DFT results

1. Rb₄SSe₄Te (#8), (100) plane strained biaxially by +2.4%: DD-RSH-CAM calculated band gap 2.34 eV
2. Hg₄SeTe₄Zn (#160), at the lattice parameters of Cd₄ZnSeTe₄: r2SCANh calculated band gap 0.00 eV
3. L12 TiPt3 (Pm-3m), +1% uniaxial strain along [001]: hybrid DFT (HSE06) calculated band gap 0.00 eV
4. CaO₈Se₂Tl₂ (#166): hybrid DFT (HSE06) calculated band gap 5.48 eV
5. IrAlO4 (P-421m): DFT-PBEsol calculated band gap 0.00 eV
6. C₃CrTaW₂ (#160), at 9 GPa: DFT-PBEsol calculated band gap 0.00 eV
7. beta-beryllia, (100) plane strained biaxially by +3%: DFT-PBEsol calculated band gap 6.62 eV; vs experiment: unstrained BeO (wurtzite, P63mc): band gap = 10.6 eV
8. Se₃TeZr₂ (#12): HSE06+D3 calculated band gap 0.42 eV
9. AuNiCo6In4 (P3m1): DFT (r2SCAN) calculated band gap 0.00 eV
10. CdHgMg₂Te₄ (#82), (001) plane strained biaxially by +1.5%: DFT-PBEsol calculated band gap 1.01 eV
11. NiGaSi2O6 (R3), R3 order with 50% unlike pairs: DFT-PBEsol calculated band gap 0.00 eV
12. Rh6PdCu (C2/m), +1.5% biaxial strain in the (001) plane: HISS calculated band gap 0.00 eV
13. C10H24Cu2N4O8 (P-1), at 2 GPa: rev-vdW-DF2+U (remark: not the ground state) calculated band gap 1.24 eV
14. NiCu9 (Cm), -3% uniaxial strain along [001]: DFT (r2SCAN) calculated band gap 0.00 eV; vs experiment: unstrained Cu0.9Ni0.1 (alloy): band gap = 0 eV (metallic, no gap)
15. MgHfN2 (P3m1), -0.5% biaxial strain in the (11-20) plane: r2SCANh calculated band gap 3.47 eV
16. PbSnTe₂ (#38): rev-vdW-DF2 calculated band gap 0.25 eV